[PET-OMat-S (machine-learned potential)] GeSe, ultrathin sheet, under an in-plane biaxial strain of +3%: lowest optical-branch frequency at the BZ center (negative for an imaginary mode) = 69.55 cm^-1
[SevenNet-l3i5 (machine-learned potential)] TiRb3F7 (P4/mbm), +0.5% biaxial strain parallel to (001): volume per atom = 19.0 Å³ per atom [lab value: unstrained TiRb3F7 (P4/mbm): volume 18.28 Å³/atom (diffraction)]